[PBE] ordered W0.4Mo0.6N in P-6m2 (remark: doubtful): electronic density of states at the Fermi level N(E_F) = 0.608 states/eV per atom
[PBE] Al1 As1 In1 Sb1 in R3m, on the lattice of InGaSbAs: electronic density of states at the Fermi level N(E_F) = 0.033 states/eV per atom
[PBEsol] Ag2 Ga1 in P-62m, at 1.5 GPa (remark: doubtful): electronic density of states at the Fermi level N(E_F) = 0.341 states/eV per atom
[PBE] Ag1 Ni1 V1 in Imm2: electronic density of states at the Fermi level N(E_F) = 0.805 states/eV per atom, Fermi-surface average of v_F = 2.876 10⁵ m/s
[PBE] CoAs6Te2 in P-62m (remark: doubtful): electronic density of states at the Fermi level N(E_F) = 0.550 states/eV per atom
[PBE] HfZrN in Cmmm, -2.4% biaxial strain in the (100) plane, other dimensions held: electronic density of states at the Fermi level N(E_F) = 0.459 states/eV per atom, direction-averaged in-plane stress σ_ip (positive for tension) = -12.43 GPa
[PBEsol] Be1 P1 Pr3 Te4 in P-43m: electronic density of states at the Fermi level N(E_F) = 3.447 states/eV per atom, near-E_F spin polarization = 99.97 %, largest atomic spin magnetic moment = 1.989 Bohr magnetons
[PBE] As1 B1 P1 Tl1 in R3m: electronic density of states at the Fermi level N(E_F) = 0.148 states/eV per atom
[PBEsol] C3 N1 Ta4 in Fmm2, +1.12% shear strain between [100] and [010]: electronic density of states at the Fermi level N(E_F) = 0.618 states/eV per atom, E(ε) − E(0) = 0.580 meV/atom, shearing stress = 1.489 GPa
[PBE] O6 S1 W1, nanosheet: electronic density of states at the Fermi level N(E_F) = 0.131 states/eV per atom
[PBE] ordered Zr0.5Ti0.5Si2 in Amm2, +1% uniaxial strain along [010], other dimensions held: electronic density of states at the Fermi level N(E_F) = 0.212 states/eV per atom, E(ε) − E(0) = 1.088 meV/atom, uniaxial stress (tension positive) = 2.382 GPa
[r2SCAN] Cu in Fm-3m: electronic density of states at the Fermi level N(E_F) = 0.286 states/eV per atom, Fermi-surface average of v_F = 11.43 10⁵ m/s, Hill shear modulus = 57.83 GPa, Young's modulus (Voigt–Reuss–Hill average) = 155.3 GPa, C11 = 202.6 GPa, C12 = 145.1 GPa [measured: shear modulus 48 GPa (fcc), Young's modulus 129.8 GPa (298 K, OFHC grade), C11 170.2 GPa (single crystal), C12 122.1 GPa (single crystal, 298 K)]
[r²SCAN+rVV10] MnAuSb in P4/nmm, on the lattice of LiAuSb: electronic density of states at the Fermi level N(E_F) = 0.698 states/eV per atom, near-E_F spin polarization = -50.33 %, largest atomic spin magnetic moment = 4.111 Bohr magnetons [measured: unstrained MnAuSb (F-43m): ordered moment 4.2 μB (for Mn)]
[LDA] Ca1 Ga2 in P6/mmm, started as P-3m1: electronic density of states at the Fermi level N(E_F) = 0.474 states/eV per atom, Fermi-surface average of v_F = 6.773 10⁵ m/s
[r²SCAN+D3(BJ)-ATM] Ga1 La2 O6 Ti1 in P4/mmm, at 15 GPa (remark: doubtful): electronic density of states at the Fermi level N(E_F) = 0.272 states/eV per atom, near-E_F spin polarization = 66.05 %
[PBE] face-centered cubic tin: electronic density of states at the Fermi level N(E_F) = 0.563 states/eV per atom
[LDA] Au4 Cs1 Se3 in P4/mmm: electronic density of states at the Fermi level N(E_F) = 0.376 states/eV per atom
[r2SCAN] B4 Fe1 Ni3 in Pm: electronic density of states at the Fermi level N(E_F) = 0.339 states/eV per atom, near-E_F spin polarization = -21.07 %, largest atomic spin magnetic moment = 1.640 Bohr magnetons
[LDA (VWN)] Co1 Pd2 Si6 in Immm, on the lattice of CoNi2Si6: electronic density of states at the Fermi level N(E_F) = 0.123 states/eV per atom
[PBE] Ir1 Mo1 O6 in P4/mmm, at 20 GPa: electronic density of states at the Fermi level N(E_F) = 0.308 states/eV per atom
[r2SCAN] In1 N2 Ti1 in P4/mmm: electronic density of states at the Fermi level N(E_F) = 0.438 states/eV per atom, Fermi-surface average of v_F = 4.282 10⁵ m/s, Hill shear modulus = 114.2 GPa, Young's modulus (Voigt–Reuss–Hill average) = 292.4 GPa, C11 = 423.5 GPa, C12 = 122.6 GPa
[GFN1-xTB (tight binding)] NbS2 (niobium disulfide), nanosheet, +2% biaxial strain in its plane: electronic density of states at the Fermi level N(E_F) = 2.061 states/eV per atom, E(ε) − E(0) = 6.851 meV/atom, average in-plane stress σ_2D (+ tensile, − compressive) = 1.581 N/m
[PBEsol] MoN (molybdenum mononitride) in P6_3/mmc, +1% biaxial strain in the (0001) plane: electronic density of states at the Fermi level N(E_F) = 0.387 states/eV per atom, E(ε) − E(0) = 4.336 meV/atom, direction-averaged in-plane stress σ_ip (positive for tension) = 7.292 GPa
[r²SCAN+SOC] Ta1 Zn2 in Fd-3m, +1% uniaxial strain along [111]: electronic density of states at the Fermi level N(E_F) = 0.389 states/eV per atom, E(ε) − E(0) = 1.173 meV/atom, uniaxial stress (tension positive) = 2.536 GPa